DFT results

Ca3Hf3Ge2C2 [P-4m2]
functional: PBEsol
density of states within about 0.2 eV of the Fermi level: 0.475 states/eV per atom

Pd4Se [#114], +1.5% [001] uniaxial strain
functional: PBE
density of states within about 0.2 eV of the Fermi level: 0.492 states/eV per atom
energy relative to the unstrained cell: 0.755 meV/atom
uniaxial stress, positive in tension: 0.982 GPa

FeCo2Pt [#25], +0.8% [010] uniaxial strain
functional: LDA (VWN)
density of states within about 0.2 eV of the Fermi level: 0.982 states/eV per atom
spin polarisation near the Fermi level: -47.15 %
largest spin moment on one atom: 2.677 μB

AgNi2Sn [F-43m]
functional: PBE
density of states within about 0.2 eV of the Fermi level: 0.630 states/eV per atom
mean Fermi velocity: 5.643 10⁵ m/s

Ti2PtCu [#123]
functional: PBE
density of states within about 0.2 eV of the Fermi level: 1.269 states/eV per atom

Ag3Cu3AlSn [#6], +3.6% biaxial (001) strain at constant perpendicular cell length
functional: r²SCAN
density of states within about 0.2 eV of the Fermi level: 0.274 states/eV per atom

BaPbH6 [R-3m], at 4 GPa
functional: PBE
remark: doubtful
density of states within about 0.2 eV of the Fermi level: 0.019 states/eV per atom

Mn3ZnC [#221]
functional: PW91
density of states within about 0.2 eV of the Fermi level: 0.986 states/eV per atom
spin polarisation near the Fermi level: -28.75 %
largest spin moment on one atom: 1.831 μB
experiment: ordered moment 1.3 μB (powder, for Mn, 295 K, neutron diffraction)

GeTa2C2Sn [#156], +1% (0001) biaxial strain
functional: PBE
density of states within about 0.2 eV of the Fermi level: 0.559 states/eV per atom
energy relative to the unstrained cell: 2.480 meV/atom
mean in-plane stress, positive in tension: 2.059 GPa

δ-titanium(III) nitride
functional: PBEsol
density of states within about 0.2 eV of the Fermi level: 0.400 states/eV per atom
mean Fermi velocity: 7.373 10⁵ m/s
shear modulus (Hill average): 200.3 GPa
Young's modulus (Hill average): 492.1 GPa
elastic constant C11: 643.0 GPa
elastic constant C12: 131.6 GPa
experiment: shear modulus 192 GPa (cubic), Young's modulus 343 GPa, C11 625 GPa (cubic), C12 165 GPa (cubic)

CsCl-type AgLi [Pm-3m]
functional: PBE
density of states within about 0.2 eV of the Fermi level: 0.291 states/eV per atom
mean Fermi velocity: 8.930 10⁵ m/s
shear modulus (Hill average): 14.16 GPa
Young's modulus (Hill average): 38.19 GPa
elastic constant C11: 47.52 GPa
elastic constant C12: 39.07 GPa

CdI2-type iron dibromide, +1% [11-20] uniaxial strain
functional: r²SCAN+rVV10
density of states within about 0.2 eV of the Fermi level: 0.827 states/eV per atom
mean Fermi velocity: 1.554 10⁵ m/s
spin polarisation near the Fermi level: -100 %
largest spin moment on one atom: 3.579 μB
experiment: unstrained FeBr2 (hexagonal, P-3m1): ordered moment 4.4 μB (for Fe, neutron diffraction)